{"formula": "SrCo2Ga2", "sg": "I4/mmm", "xc": "r2SCAN meta-GGA", "average volume per atom [Å3/atom]": 18}
{"formula": "ZnW2O6", "sg": "P21/c", "case": "non-spin-polarized", "xc": "r2SCAN meta-GGA", "average volume per atom [Å3/atom]": 11}
{"formula": "Rb2PbCl6", "sg": "Fm-3m", "xc": "r2SCAN+U", "average volume per atom [Å3/atom]": 30, "observed": "volume = 29.46 Å³/atom (diffraction)"}
{"formula": "CeRu4B4", "sg": "P42/n", "xc": "r2SCAN meta-GGA", "average volume per atom [Å3/atom]": 12}
{"formula": "NaCa3OsO6", "sg": "R-3c", "xc": "r2SCAN meta-GGA", "average volume per atom [Å3/atom]": 13}
{"formula": "CeTa4B4", "sg": "Pmmn", "xc": "DFT (PBE)", "average volume per atom [Å3/atom]": 13}
{"formula": "SrBe2TiO5", "sg": "R3m", "xc": "r2SCAN meta-GGA", "average volume per atom [Å3/atom]": 10}
{"formula": "RbPbCl3", "sg": "Pnma", "xc": "r2SCAN+rVV10", "average volume per atom [Å3/atom]": 32}
{"formula": "Li2MgC", "sg": "Fm-3m", "xc": "r2SCAN meta-GGA", "average volume per atom [Å3/atom]": 10}
{"formula": "RbAu4In6", "sg": "P-6m2", "xc": "DFT (PBE)", "average volume per atom [Å3/atom]": 25, "observed": "volume = 23.05 Å³/atom (293 K, diffraction)"}
{"formula": "Ac2MnFeO6", "sg": "P-1", "xc": "r2SCAN+U", "average volume per atom [Å3/atom]": 12}
{"formula": "LiAg2VS4", "sg": "I-4", "xc": "r2SCAN meta-GGA", "average volume per atom [Å3/atom]": 21}
{"formula": "Cs5InTe4", "sg": "I-4", "xc": "r2SCAN+rVV10", "average volume per atom [Å3/atom]": 54}
{"formula": "wurtzite SiC", "xc": "DFT (PBE)", "average volume per atom [Å3/atom]": 10, "observed": "volume = 10.34 Å³/atom (diffraction)"}
{"formula": "rock salt EuTe", "xc": "r2SCAN meta-GGA", "average volume per atom [Å3/atom]": 35, "observed": "volume = 35.68 Å³/atom (diffraction)"}
{"formula": "FeThS3", "sg": "Cmcm", "xc": "r2SCAN+rVV10", "average volume per atom [Å3/atom]": 20}
{"formula": "Na2CaSb2", "sg": "P42/mnm", "xc": "DFT (PBE)", "average volume per atom [Å3/atom]": 30}
{"formula": "Hf3N4", "sg": "Pnma", "xc": "r2SCAN meta-GGA", "average volume per atom [Å3/atom]": 12, "observed": "Hf3N4 (I-43d): volume = 10.75 Å³/atom (diffraction)"}
{"formula": "BaLa2Zn3Sn3", "sg": "P63/mmc", "xc": "r2SCAN meta-GGA", "average volume per atom [Å3/atom]": 28}
{"formula": "GdCo2B2", "sg": "I4/mmm", "xc": "DFT (PBE)", "average volume per atom [Å3/atom]": 12}
{"formula": "CsTmS2", "sg": "R-3m", "xc": "r2SCAN+rVV10", "average volume per atom [Å3/atom]": 28}
{"formula": "CsAuF4", "sg": "P4/mbm", "xc": "r2SCAN meta-GGA", "average volume per atom [Å3/atom]": 22}
{"formula": "Al", "sg": "Im-3m", "xc": "r2SCAN meta-GGA", "average volume per atom [Å3/atom]": 16, "observed": "Al (Fm-3m): volume = 16.41 Å³/atom (diffraction)"}
{"formula": "TiBeGe", "sg": "P63/mmc", "xc": "r2SCAN meta-GGA", "average volume per atom [Å3/atom]": 13}
{"formula": "KSrMn3As3", "sg": "P4/nmm", "xc": "r2SCAN meta-GGA", "average volume per atom [Å3/atom]": 23}
{"formula": "LiMnF3", "sg": "Fddd", "xc": "r2SCAN meta-GGA", "average volume per atom [Å3/atom]": 12}
{"formula": "NaScPb", "sg": "F-43m", "xc": "r2SCAN meta-GGA", "average volume per atom [Å3/atom]": 29}
{"formula": "Cs7Fe2F11", "sg": "I4/mmm", "xc": "r2SCAN+U", "average volume per atom [Å3/atom]": 22}
{"formula": "SrNi4Cu", "sg": "P-6m2", "xc": "r2SCAN meta-GGA", "average volume per atom [Å3/atom]": 14}
{"formula": "Ti5ZnIn3", "sg": "P63/mcm", "xc": "DFT (PBE)", "average volume per atom [Å3/atom]": 19}
{"formula": "Cs2Te", "sg": "Pbcm", "xc": "r2SCAN meta-GGA", "average volume per atom [Å3/atom]": 58}
{"formula": "CdS2O7", "sg": "C2", "xc": "r2SCANh", "average volume per atom [Å3/atom]": 14}